{"compound": "NaCl-type calcium selenide(110) surface", "system": "12.5 Å film", "method": "DFT (LDA)", "computed energy gap [eV]": 1.6, "experiment": "bulk CaSe (Fm-3m): band gap 3.85 eV"}
{"compound": "ordered Sn₀.₅Si₀.₅C", "space_group": "P3m1", "method": "HSE06@PBE", "computed energy gap [eV]": 2.1}
{"compound": "W₂NbS₅Se", "space_group": "Cm", "system": "2D sheet, 1 layer", "method": "rev-vdW-DF2", "computed energy gap [eV]": 0.0}
{"compound": "HfTiSi2", "space_group": "Pmn21", "system": "(010) surface, 19.9 Å film", "method": "DFT-PBEsol", "computed energy gap [eV]": 0.0}
{"compound": "α-cristobalite silicon dioxide", "method": "DFT-HSE06", "computed energy gap [eV]": 7.6, "experiment": "SiO2 (α-quartz, P3121): band gap 8.9 eV"}
{"compound": "cubic cadmium sulphide", "space_group": "F4̄3m", "method": "PBE0@PBE", "computed energy gap [eV]": 2.8, "experiment": "band gap 2.48 eV (cubic)"}
{"compound": "Ta₄SiC₃", "space_group": "Pm3̄m", "method": "DFT-PBEsol", "computed energy gap [eV]": 0.0}
{"compound": "PtPdBrCl₃", "system": "2D sheet", "method": "DFT-HSE06", "computed energy gap [eV]": 2.7}
{"compound": "rutile zinc difluoride(110) surface", "space_group": "P4₂/mnm", "system": "6.7 Å film", "method": "WC", "computed energy gap [eV]": 3.8, "experiment": "bulk ZnF2 (P42/mnm): band gap 7.0 eV"}
{"compound": "C11b niobium disilicide(001) surface", "system": "8.2 Å film", "method": "DFT (LDA)", "computed energy gap [eV]": 0.0, "experiment": "bulk NbSi2 (P6222): band gap 0 eV (a metal, no gap)"}
{"compound": "zinc-blende BeSe", "space_group": "F-43m", "method": "LAK", "computed energy gap [eV]": 3.6, "experiment": "band gap 4.2 eV"}
{"compound": "GaAgSeTe(112̄0) surface", "space_group": "P3m1", "system": "7.7 Å film", "method": "PBE+D3(BJ)", "computed energy gap [eV]": 1.1}
{"compound": "Ga₂ZrScGe₂(010) surface", "space_group": "Amm2", "system": "3.9 Å film", "method": "DFT (LDA)", "computed energy gap [eV]": 0.0}
{"compound": "fluorite-type lanthanum dihydride(110) surface", "system": "4.0 Å film", "method": "DFT-r2SCAN", "computed energy gap [eV]": 0.0, "experiment": "bulk LaH2 (Fm-3m): band gap 0 eV (metallic, no gap)"}
{"compound": "PtPd", "system": "(101)-oriented film, about 11 Å thick ({111} on the underlying cubic axes)", "method": "DFT (LDA)", "computed energy gap [eV]": 0.0}
{"compound": "PtTiSi(001) surface", "space_group": "Pnma", "system": "11.0 Å film", "method": "DFT (LDA)", "computed energy gap [eV]": 0.0}